Computed values

DFT (PBEsol) run on CrGeAl2 (I4/mmm) finished: density of states within about 0.4 eV of the Fermi level = 0.555 states/eV per atom, largest spin moment on one atom = 2.058 μB
DD-r2SCANH run on chalcopyrite CdGeP2 (I-42d), +2.4% biaxial strain in the (110) plane, other dimensions held finished: theoretical smallest direct gap = 1.280 eV, median energy of the optical transitions = 4.234 eV [experiment: unstrained CdGeP2 (I-42d): band gap = 1.8 eV]